Calculated properties

compound, space group, case, expt., theory, remark, result
2H-SnS2, P-3m1, -, "smallest direct gap = 2.88 eV (CdI2 type (C6), direct transition, optical absorption)", HSE06@PBE, -, calculated E_g (direct) 2.571 eV
AlSc3Y2N6, C2/m, "(010) surface plane, 4.9 Å slab", -, DFT (PBE), -, surface formation energy 2.50 J/m²
BiSb3Se2Te4, Cm, "2D sheet, 1-layer slab", -, MACE-MPA-0+D3(BJ) (machine-learned potential), -, formation enthalpy -0.16 eV atom⁻¹
B2 PdLi, -, -, -, LDA (VWN), -, electronic DOS in a window of about ±0.4 eV centered on the Fermi energy 0.329 states/eV per atom
half-Heusler NbRuSb, F-43m, "(110) surface, 4.4 Å film", -, r2SCAN meta-GGA, -, electron affinity 4.10 eV
AlB5N6, P-62m, -, -, r2SCAN meta-GGA, doubtful: it includes the strain energy of another functional's geometry, mixing enthalpy with respect to P-6m2 BN and P-6m2 AlN 161.1 meV atom⁻¹
FeSi-type OsSi, P213, -, volume = 13.22 Å³/atom (diffraction), DFT (PBEsol), -, cell volume per atom 13.3 Å3/atom
Sn3Si4Ge7, I-4m2, "neutral Sn vacancy (site 2 of 2), 28-atom cell", -, DFT-LDA, doubtful, net spin magnetisation per cell 0.000 Bohr magnetons